First-principles data

When CaTe (Fm-3m) is measured, the volume is 31.93 Å³/atom (diffraction). rocksalt calcium telluride was studied in revPBE+D3, where its atomic volume equals 31 Å³ per atom.
Within B3LYP, erbium disilicide (P6/mmm) is found to have an atomic volume of 19 Å³ per atom.
Measurements on K2S (Fm-3m) find a volume of 33.65 Å³/atom (diffraction). antifluorite potassium sulfide was studied in r2SCAN-L, where its atomic volume equals 33 Å³ per atom.
As measured, Zn3In2S6 (P3m1) has a volume of 22.29 Å³/atom (diffraction). Zn$_{3}$In$_{2}$S$_{6}$ (P3m1) was studied in HSE, where its atomic volume equals 22 Å³ per atom.
When Li2CdGeS4 (Pmn21) is measured, the volume is 21.10 Å³/atom (296 K, diffraction). wurtzite-stannite Li$_{2}$CdGeS$_{4}$ was studied in optB86b-vdW, where its atomic volume equals 21 Å³ per atom.
Measurements on FeS2 (Pa-3) find a volume of 13.24 Å³/atom (diffraction). pyrite iron disulfide was studied in r2SCAN-L, where its atomic volume equals 13 Å³ per atom.
Experimentally, CsGeI3 (R3m) has a volume of 42.79 Å³/atom (293 K, diffraction). CsGeI3 (R3m) was studied in PBE+D3, where its atomic volume equals 42 Å³ per atom.
As measured, AuI (P42/ncm) has a volume of 32.48 Å³/atom (diffraction). Within r²SCAN, gold(I) iodide (P4$_{2}$/ncm) is found to have an atomic volume of 35 Å³ per atom.
As measured, CaNb2O6 (Pbcn) has a volume of 12.41 Å³/atom (diffraction). columbite-type calcium metaniobate was studied in LAK, where its atomic volume equals 13 Å³ per atom.
Measurements on BaAl4Se7 (Pc) find a volume of 25.32 Å³/atom (93 K, diffraction). Within r2SCAN+rVV10, BaAl$_{4}$Se$_{7}$ (Pc) is found to have an atomic volume of 26 Å³ per atom.
In experiments on Na2ZnGe2S6 (Cc), the volume is 22.68 Å³/atom (293 K, diffraction). Within vdW-DF3-opt2, Na$_{2}$ZnGe$_{2}$S$_{6}$ (Cc) is found to have an atomic volume of 23 Å³ per atom.
Measurements on RbBiGeS4 (P21/c) find a volume of 27.41 Å³/atom (153 K, diffraction). Within vdW-DF3-opt2, RbBiGeS$_{4}$ (P2$_{1}$/c) is found to have an atomic volume of 27 Å³ per atom.
Experiment gives NdAlO3 (R-3c) a volume of 10.69 Å³/atom (diffraction). Within BLYP, NdAlO3 (R-3c) is found to have an atomic volume of 11 Å³ per atom.
As measured, Na2In2GeS6 (Cc) has a volume of 25.07 Å³/atom (293 K, diffraction). Within HSE06+D3, Na2In2GeS6 (Cc) is found to have an atomic volume of 24 Å³ per atom.
As measured, SrFe12O19 (P63/mmc) has a volume of 10.39 Å³/atom (diffraction). Within BLYP, strontium hexaferrite (P6$_{3}$/mmc) is found to have an atomic volume of 11 Å³ per atom.
Measurements on WC (P-6m2) find a volume of 10.38 Å³/atom (300 K, diffraction). hexagonal tungsten carbide was studied in MACE-MPA-0 (a learned potential that was trained on PBE), at its own relaxed structure and not DFT's, where its atomic volume equals 10 Å³ per atom.
As measured, PtSe2 (P-3m1) has a volume of 20.18 Å³/atom (diffraction). platinum diselenide (P$\bar{3}$m1) was studied in GGA-PBEsol, where its atomic volume equals 20 Å³ per atom.
When Ti5Si3 (P63/mcm) is measured, the volume is 15.57 Å³/atom (diffraction). hexagonal pentatitanium trisilicide was studied in MACE-MPA-0 (a learned potential that was trained on PBE), at its own relaxed structure and not DFT's, where its atomic volume equals 15 Å³ per atom.
When LaNbO4 (C2/c) is measured, the volume is 13.85 Å³/atom (diffraction). Within PBE+D3, fergusonite LaNbO4 (C2/c) is found to have an atomic volume of 14 Å³ per atom.
Measurements on WSe2 (P63/mmc) find a volume of 20.26 Å³/atom (diffraction). 2H-WSe2 (P63/mmc) was studied in revTPSS, where its atomic volume equals 21 Å³ per atom.
Experimentally, Al (Fm-3m) has a volume of 16.60 Å³/atom (diffraction). Within revPBE, aluminum (Fm$\bar{3}$m) is found to have an atomic volume of 17 Å³ per atom.
Experimentally, Na2MoO4 (Fd-3m) has a volume of 13.50 Å³/atom (298 K, diffraction). sodium molybdate (Fd$\bar{3}$m) was studied in PET-MAD (a learned potential that was trained on r2SCAN), at its own relaxed structure and not DFT's, where its atomic volume equals 13 Å³ per atom.
wurtzite-derived zinc silicon nitride was studied in r2SCAN0, where its atomic volume equals 10 Å³ per atom.
Measurements on HfRh (Pm-3m) find a volume of 16.80 Å³/atom (diffraction). HfRh (Pm-3m) was studied in BLYP, where its atomic volume equals 18 Å³ per atom.
As measured, K2Ca(CO3)2 (R-3m) has a volume of 13.80 Å³/atom (diffraction). K$_{2}$Ca(CO$_{3}$)$_{2}$ (R$\bar{3}$m) was studied in HSE, where its atomic volume equals 14 Å³ per atom.
In experiments on Cu (Fm-3m), the volume is 11.81 Å³/atom (diffraction). Within OFR2, fcc copper is found to have an atomic volume of 11 Å³ per atom.
In the lab, MgWO4 (P2/c) shows a volume of 10.98 Å³/atom (diffraction). wolframite-type MgWO4 (P2/c) was studied in PBEsol, at 300 K with vibrations, on the crystal relaxed again in that, where its atomic volume equals 11 Å³ per atom.
Within rVV10, DyCuGe (P63mc) is found to have an atomic volume of 19 Å³ per atom.
YNiC$_{2}$ (Amm2) was studied in HSE, where its atomic volume equals 12 Å³ per atom.
Experimentally, Fe2GeO4 (Fd-3m) has a volume of 10.63 Å³/atom (diffraction). Fe2GeO4 (Fd-3m) was studied in vdW-DF3-opt2, where its atomic volume equals 11 Å³ per atom.
Within LAK, Nb2CAs MAX phase (P63/mmc) is found to have an atomic volume of 15 Å³ per atom.
Within r²SCAN, gamma-TiAl (P4/mmm) is found to have an atomic volume of 16 Å³ per atom.